## Nb2Pd (P4/nmm), niobium-site hafnium (HfNb) (next to 13 Nb and 1 Pd), site fraction 1/16
r2SCAN meta-GGA results
a-axis lattice constant: 3.315 Å
c-axis lattice parameter: 9.357 Å
doped-site bond distance d_avg, averaged over the 14 nearest neighbours: 3.056 Å
per-atom volume change ΔV/V0: 0.794 %

## TaMo3 (C2/m)
r2SCAN meta-GGA results
a-axis lattice constant: 18.32 Å
cell length b: 4.493 Å
c-axis lattice parameter: 3.187 Å
ρ: 12.06 g/cc
avg. NN distance rNN: 2.736 Å
interaxial angle β in the conventional cell: 99.99 °

## Bi2S3O12 (C2/c)
DFT (PBEsol) results
a-axis lattice constant: 17.40 Å
cell length b: 6.813 Å
c-axis lattice parameter: 8.295 Å
interaxial angle β in the conventional cell: 101.8 °
experiment: a = 17.338, b = 6.778, c = 8.31 Å (X-ray powder diffraction, on the paper's own axes)

## CoAg2Al2 (I4mm)
r2SCAN meta-GGA results
a-axis lattice constant: 3.008 Å
c-axis lattice parameter: 16.39 Å

## Cu2Al5, (101) thin film, with a thickness of about 8 Å
DFT (PBEsol) results
a-axis lattice constant: 2.797 Å
cell length b: 26.22 Å
avg. NN distance rNN: 2.592 Å
distance between the outermost atomic planes: 7.507 Å

## Zr2Si (I4/mcm), silicon-site cadmium (CdSi), 25% Cd-doped
r2SCAN meta-GGA results
a-axis lattice constant: 6.689 Å
c-axis lattice parameter: 5.418 Å
doped-site bond distance d_avg, averaged over the 10 nearest neighbours: 2.899 Å
per-atom volume change ΔV/V0: 4.155 %

## Sr2Pt3AuAs4 (P-4m2)
r2SCAN meta-GGA results
a-axis lattice constant: 4.481 Å
c-axis lattice parameter: 10.17 Å

## IrSn (P-3m1), tin-site molybdenum (MoSn), site fraction 1/18
r2SCAN meta-GGA results
a-axis lattice constant: 3.984 Å
c-axis lattice parameter: 5.617 Å
doped-site bond distance d_avg, averaged over the 6 nearest neighbours: 2.526 Å
per-atom volume change ΔV/V0: -0.558 %

## InCrS3, sulfur-site phosphorus (PS) (next to 1 Cr and 2 In) in a sheet, site fraction 1/12
r2SCAN meta-GGA results
remark: doubtful: the cells may differ in a second way, such as a distortion that only some of them made, so their differences needn't come from the stated change
a-axis lattice constant: 3.647 Å
cell length b: 6.370 Å
distance between the outermost atomic planes: 5.939 Å
per-atom area change ΔA/A0: 0.587 %

## LiBC (P63/mmc), Cd substituting for B, 1 in 18
r2SCAN meta-GGA results
a-axis lattice constant: 2.787 Å

## Rb2Sb2Al2O7 (P-3m1), oxygen-site sulfur (SO) (5-fold site), site fraction 1/14
HSE06 hybrid DFT results
a-axis lattice constant: 5.759 Å
c-axis lattice parameter: 8.834 Å
doped-site bond distance d_avg, averaged over the 2 nearest neighbours: 2.324 Å
per-atom volume change ΔV/V0: 5.567 %

## Ge8SSe2Te5 (Pm), Sn substituting for Ge (site 8 of 8), 1 in 16
r2SCAN meta-GGA results
a-axis lattice constant: 9.997 Å
cell length b: 4.083 Å
c-axis lattice parameter: 11.32 Å
doped-site bond distance d_avg, averaged over the 6 nearest neighbours: 3.090 Å
per-atom volume change ΔV/V0: 1.735 %

## SiTeI (C2/m), tellurium-site selenium (SeTe), 8.33% Se-doped
r2SCAN+D3(BJ) results
remark: doubtful: the k-mesh, or the interpolation on it, may be too coarse
a-axis lattice constant: 15.09 Å
cell length b: 3.886 Å
c-axis lattice parameter: 7.979 Å
per-atom volume change ΔV/V0: -0.559 %

## Ti6FeIn2 (P-62m)
r2SCAN meta-GGA results
a-axis lattice constant: 7.637 Å
c-axis lattice parameter: 3.124 Å

## Sr3V2O5H2 (Immm), N substituting for O (site 1 of 3), 10% N
r2SCAN meta-GGA results
remark: not the ground state
a-axis lattice constant: 3.660 Å
cell length b: 3.899 Å
c-axis lattice parameter: 20.64 Å
doped-site bond distance d_avg, averaged over the 2 nearest neighbours: 1.875 Å
per-atom volume change ΔV/V0: -0.294 %

## Cu3SbSe4 (I-42m), copper-site platinum (PtCu) (site 2 of 2), site fraction 1/12
r2SCAN meta-GGA results
a-axis lattice constant: 5.668 Å
c-axis lattice parameter: 11.38 Å
doped-site bond distance d_avg, averaged over the 4 nearest neighbours: 2.442 Å
per-atom volume change ΔV/V0: 0.884 %

## In3SbTe2 (C2/m), P substituting for Te, 1 in 10
DFT (PBEsol) results
a-axis lattice constant: 7.407 Å
cell length b: 12.88 Å
c-axis lattice parameter: 4.289 Å
doped-site bond distance d_avg, averaged over the 6 nearest neighbours: 2.790 Å
per-atom volume change ΔV/V0: -2.236 %

## Pd13Ag3 (Amm2)
r2SCAN meta-GGA results
a-axis lattice constant: 7.860 Å
cell length b: 7.957 Å
c-axis lattice parameter: 7.844 Å

## CaLaY2Ru (P4/mmm)
r2SCAN meta-GGA results
a-axis lattice constant: 5.513 Å
c-axis lattice parameter: 5.541 Å

## ZrSnS4 (P21), zirconium-site vanadium, site fraction 1/4
r2SCAN meta-GGA results
a-axis lattice constant: 6.326 Å
cell length b: 5.902 Å
c-axis lattice parameter: 6.966 Å
doped-site bond distance d_avg, averaged over the 7 nearest neighbours: 2.589 Å
per-atom volume change ΔV/V0: -1.780 %

## orthorhombic perovskite YScO3, scandium-site lanthanum (LaSc), site fraction 1/8
r2SCAN meta-GGA results
a-axis lattice constant: 5.762 Å
cell length b: 8.082 Å
c-axis lattice parameter: 5.463 Å
doped-site bond distance d_avg, averaged over the 6 nearest neighbours: 2.327 Å
per-atom volume change ΔV/V0: 3.843 %

## AgAl7 (Fm-3m), Cd substituting for Ag, 1 in 4
r2SCAN meta-GGA results
a-axis lattice constant: 8.048 Å
doped-site bond distance d_avg, averaged over the 12 nearest neighbours: 2.880 Å
per-atom volume change ΔV/V0: 1.061 %

## Ge11Si (C2)
r2SCAN meta-GGA results
a-axis lattice constant: 5.646 Å
cell length b: 16.96 Å
c-axis lattice parameter: 5.651 Å

## In2Al4N5As (P3m1), indium-site cadmium (CdIn) (site 1 of 2), site fraction 1/6
r2SCAN meta-GGA results
a-axis lattice constant: 3.341 Å
c-axis lattice parameter: 17.12 Å
doped-site bond distance d_avg, averaged over the 4 nearest neighbours: 2.205 Å
per-atom volume change ΔV/V0: -0.257 %